| Formula | Space group | System | measured | Theory | Remark | Result |
|---|---|---|---|---|---|---|
| FeSi4As4 | P1, No. 1 | self-trapped hole (STH) | - | r2SCAN | no self-trapped carrier was found | energy gain upon self-trapping 0.00 eV |
| rutile (TiO2) | - | H_i–H_i complex | - | HSE06 | sensitive to the host's soft mode | E(2+/0) - E_VBM 3.15 eV; E_CBM - E(2+/0) 0.23 eV |
| K3AlP2 | P-1, No. 2 | Al_P, 2i site at (0.5, 0.83, 0.32) | - | r2SCAN+rVV10 with HSE06 band edges | - | ZPL energy for hole capture by the -1 charge state 0.81 eV; Franck-Condon shift d_FC for capture of a hole by a center of charge -1 0.30 eV; average phonon energy for hole capture in charge state -1 30 meV; lower bound on the electron–phonon coupling strength (Huang–Rhys S) for hole capture at defect charge -1 10.0; classical nonradiative hole-trapping barrier (defect charge -1 before capture) 0.21 eV; peak photon energy emitted if hole capture by the -1 charge state is radiative 0.51 eV |
| HfO2 | Pca21 | interstitial Cu, in the growth that favours it most | - | r2SCAN with HSE06 band edges | further charges may be stable | formation energy (charge +3, Fermi level at VBM) -2.04 eV; formation energy (charge +2, Fermi level at VBM) -1.37 eV; formation energy (charge +1, Fermi level at VBM) 0.58 eV; formation energy (charge 0, Fermi level at VBM) 5.50 eV; formation energy (charge -1, Fermi level at VBM) 9.79 eV |
| (331) vacancy-ordered double perovskite K2PtBr6 surface | - | terminated by 2 Br (out of KBr3) over KBr (out of KBr3) and Pt | - | r2SCAN+rVV10 | - | outward relaxation of surface Br atoms relative to the slab center -0.06 Å |
| (100) Cu2ZnO4 surface | Fd-3m, No. 227 | terminated by a half layer of Zn over 2 O | - | r2SCAN | - | outward relaxation of surface Zn atoms relative to the slab center -0.80 Å |
| (010) Tl3PS4 surface | Pnma, No. 62 | terminated by Tl over S | - | r2SCAN+rVV10 | - | isotropic part of the surface stress tensor (positive for tension) 0.2 N/m |
| (001) CuAu-ordered InGaP2 surface | P-4m2, No. 115 | terminated by a half layer of Ga over P, from the bulk band edges | - | HSE06 | - | conduction band minimum below the vacuum level 3.57 eV |
| PoO2 | Fm-3m, No. 225 | N_O | - | r2SCAN with HSE06 band edges | - | unpaired electron count at charge +3 2; unpaired electron count at charge +2 1; unpaired electron count at charge +1 0.00; unpaired electron count at charge -1 0.00 |
| pyrite-type MnTe2 | - | - | volume 27.89 Å³/atom (diffraction) | r2SCAN+rVV10 | - | average volume per atom 27.4 Å^3/atom |
| Sr2Ag3Au | Cm | (20-1) surface, ending in Ag over SrAg | - | r2SCAN | - | work function φ 3.30 eV |
| (001) CoPdP surface | P4/nmm, No. 129 | terminated by Pd over P | - | r2SCAN | - | outward relaxation of surface Pd atoms relative to the slab center -0.21 Å |
| CoPtF6 | R-3 | (0001) surface, ending in half a plane of Co over 3 F, from the bulk band edges | - | HSE06 | - | ionisation energy 10.00 eV |
| YMg2Pt | Cmcm | (001) surface, ending in Mg over YPt | - | r2SCAN | - | outward relaxation of surface Mg atoms relative to the slab center -0.08 Å |
| (010) Cd4Te3S surface | Pmn21, No. 31 | terminated by Cd2Te2 over CdS | - | r2SCAN+rVV10 | - | computed surface electronic gap 1.09 eV |
| LiTaO2 | P63/mmc, No. 194 | C_O, growth conditions giving the lowest defect formation energy | - | r2SCAN with HSE06 band edges | - | formation energy (charge -2, Fermi level at VBM) 4.91 eV |
| (103) SrNi2P2 surface | I4/mmm, No. 139 | terminated by Ni over P | - | r2SCAN | - | γ_surf 0.75 J/m2 |
| RuGa2 | Fddd | interstitial H, in the growth that favours it most | - | r2SCAN with HSE06 band edges | - | formation energy (E_F = E_g/2) 1.85 eV |
| Al4GeO8 | C2/m, No. 12 | Ge_Al, 4i site at (0.24, 0, 0.64), under the growth conditions most favorable for the defect | - | r2SCAN with HSE06 band edges | - | formation energy (charge +1, Fermi level at VBM) -2.63 eV; formation energy (charge 0, Fermi level at VBM) 2.46 eV; formation energy (charge -1, Fermi level at VBM) 7.31 eV |
| LaVO4 | P21/c | (011) surface, ending in O over O and LaV | - | r2SCAN | - | energy of filled surface states above the top of the valence band 0.15 eV; isotropic part of the surface stress tensor (positive for tension) 1.3 N/m |
| Ba2La2NiTe2O12 | R-3 | (0001) surface, ending in Ba over 3 O | - | r2SCAN+U | - | outward relaxation of surface Ba atoms relative to the slab center -0.21 Å |
| Mg2HgCdSe4 | I-42m, No. 121 | Al_Mg, growth conditions giving the lowest defect formation energy | - | r2SCAN+rVV10 with HSE06 band edges | - | formation energy (E_F = E_g/2) -0.21 eV |
| sinoite (Si2N2O) | - | O_N–O_N complex | - | PBE0 | the host may rearrange around O_N–O_N(0) | E_bind (energy cost of separating the pair) for (O_N–O_N)[0] from O_N[-] + O_N[+] 1.98 eV |
| SrAgAsO4 | Cmcm, No. 63 | Cd_Ag, μ_i fixed by the host's decomposition phases | - | r2SCAN with HSE06 band edges | - | formation energy (E_F = E_g/2) 0.84 eV |
| (001) beta-Cu2P2O7 surface | - | terminated by a half layer of Cu over 2 O, from the bulk band edges | - | r2SCAN | - | conduction band minimum below the vacuum level 5.45 eV |
| (0001) ScMgPd2Ga2 surface | P-3m1, No. 164 | terminated by a half layer of Mg over PdGa | - | r2SCAN | - | work function φ 3.28 eV |
| La2ZnGa10 | I4/mmm | (001) surface, ending in half a plane of Zn over 2 Ga | - | r2SCAN | - | outward relaxation of surface Zn atoms relative to the slab center -0.21 Å |
| PdSe2O5 | C2/c, No. 15 | N_O, 8f site, fractional coordinates 0.13, 0.23, 0.51 | - | HSE06 | - | E(0/-) - E_VBM 1.47 eV; E_CBM - E(0/-) 1.39 eV |
| NaCaIrH6 | F-43m | (110) surface, ending in 2 H over NaCaIrH2 | - | r2SCAN | - | outward relaxation of surface H atoms relative to the slab center -0.05 Å |
| C4H5AgN2 | P21/c, No. 14 | O_N, reduced coordinates (0.34, 0.75, 0.36), position 4e | - | HSE06 | further charges may be stable | E(+/-) - E_VBM 2.60 eV; E_CBM - E(+/-) 1.98 eV |
| BaSrCu2O4 | Amm2 | (100) surface, ending in BaCuO2 over SrCuO2, from the bulk band edges | - | HSE06 | - | conduction band minimum below the vacuum level 0.87 eV |
| (001) β-NbH surface | - | terminated by Nb over H | - | r2SCAN | - | work function φ 4.58 eV |